Simulation summary

| Crystal | Space group | Case | Functional | Remark | Result | experimental value |
|---|---|---|---|---|---|---|
| Cd3SeTe2 | Imm2, no. 44 | biaxial ε_∥ = +2.25%, (001) plane | PBE | - | average volume per atom 34.7 Å3/atom | - |
| TaCu | R-3m, no. 166 | - | r2SCAN | - | mass per unit volume 13.21 g/cm^3; avg. NN distance r_NN 2.781 Å; unit cell dimension a 2.781 Å; lattice parameter c 13.77 Å; mean Ta-site bond distance (CN = 12) 2.791 Å | - |
| ordered Si0.875Ge0.125 | P-43m, no. 215 | - | r2SCAN | - | average volume per atom 20.4 Å3/atom | - |
| ordered Hf0.75Zr0.25N | Cmmm, no. 65 | - | PW91 | - | calculated energy gap 0.00 eV | - |
| CsInS3 | P21/c, no. 14 | - | PBE | - | directionally averaged hole effective mass (harmonic mean) 1.861 mₑ | - |
| YGa3 | P63/mmc, no. 194 | - | rVV10 | doubtful: it includes the strain energy of another functional's geometry | formation energy -0.48 eV atom⁻¹ | - |
| ordered PbS0.5Se0.5 | P4/mmm, no. 123 | - | rev-vdW-DF2 | - | energy per atom referenced to the Amm2 structure -38.33 meV/atom | - |
| ordered W0.75Mo0.25S1.5Se0.5 | P3m1, no. 156 | - | LDA | doubtful | electron effective mass m* 0.66 mₑ | - |
| SiTi | Fm-3m, no. 225 | biaxial ε_∥ = -1%, (001) plane | LDA | without LO-TO splitting | highest Γ-point phonon frequency 438 cm^-1 | - |
| 1T-platinum diselenide | - | - | PBE | - | density of states within about 0.2 eV of the Fermi energy 0.245 states/eV per atom | - |
| MgZn3O4 | P3m1 | - | LDA | - | calculated minimum direct band gap 1.155 eV | Mg0.25Zn0.75O (alloy, wurtzite, P63mc): band gap 3.8 eV (film, 300 K, optical absorption) |
| La2Mn3Ir3Ge4 | P2/m, no. 10 | biaxial ε_∥ = -0.75%, (001) plane | PBE | - | calculated energy gap 0.00 eV | - |